First-principles data

[PBEsol+U] MnTiO3-II (remark: not the ground state): largest spin moment on one atom = 4.672 μB; vs measured: ordered moment 3.9 μB (for Mn, 2 K, neutron diffraction)
[DFT (PBE)] (110) MnZn surface (space group No. 221), 4.2 Å thick film (remark: not the ground state): magnetic moment = 1.8 μB per atom